Formula & Symmetry & Functional & Result & expt. \\
\hline
potassium platinum bromide (K$_{2}$Pt$_{5}$Br$_{12}$) & No. 2 & r²SCAN+rVV10 & net magnetic moment μ 0.0 μB/atom & - \\
nickel vanadium oxide (Ni$_{3}$V$_{2}$O$_{8}$) & No. 166 & r²SCAN+rVV10 & maximum on-site magnetic moment 1.61 μ_B; net magnetization 0.17 T; energy by which FM order is favored over the best competing order -3 meV per magnetic atom & Ni3V2O8 (Cmce): ordered moment = 2.28 μB (single crystal, for Ni, 0.1 K, single-crystal neutron diffraction) \\
tetragonal TlS & I4/mcm & r²SCAN+rVV10 & bulk modulus 34 GPa & bulk modulus = 29 GPa (TlSe type (TlS I), polycrystal, 298 K, high-pressure X-ray diffraction) \\
Zn$_{2}$AlSi$_{2}$N$_{5}$ & No. 20 & PBE & rigidity modulus 118 GPa; Young's modulus 295 GPa & - \\
lithium iron sulfide (Li$_{3}$Fe$_{5}$S$_{8}$) & No. 1 & r²SCAN+rVV10 & net magnetic moment μ 0.2 μB/atom & - \\
potassium sodium oxide (KNaO) & No. 2 & r2SCAN & enthalpy of formation -1.2 eV/atom & - \\
barium uranium hafnium oxide (Ba$_{2}$UHfO$_{6}$) & No. 225 & r2SCAN & maximum on-site magnetic moment 1.62 μ_B; net magnetization 0.14 T; energy by which FM order is favored over the best competing order 0.0 meV per magnetic atom & - \\
MnO2 & P42/m & r2SCAN & maximum altermagnetic splitting ΔE$_{max}$ 0.35 eV; mean altermagnetic spin-splitting energy ⟨ΔE⟩ 0.041 eV; energy by which the lowest altermagnetic ordering is favored over its best non-AM competitor 4.0 meV per magnetic atom & - \\
Li$_{2}$TiSiO$_{5}$ & No. 129 & G0W0 from r²SCAN & smallest direct energy gap from single-shot GW with r²SCAN orbitals and eigenvalues 6.77 eV; direct QP gap minus fundamental QP gap (G_0W_0 from r2SCAN) 0.35 eV & - \\
Mn16O31 & Cm & r²SCAN+U & atomic volume 10 Å³/atom & - \\
LaO$_{2}$H & No. 140 & HSE06 & calculated E$_{g}$ (direct) 2.94 eV & - \\
cesium mercury iodide (Cs$_{2}$HgI$_{4}$) & No. 11 & PBE & volumetric mass density 4.27 g/cm³; E$_{compound}$ − E$_{competing}$ phases -8 meV atom⁻¹; E$_{coh}$ per atom 2.05 eV/atom & - \\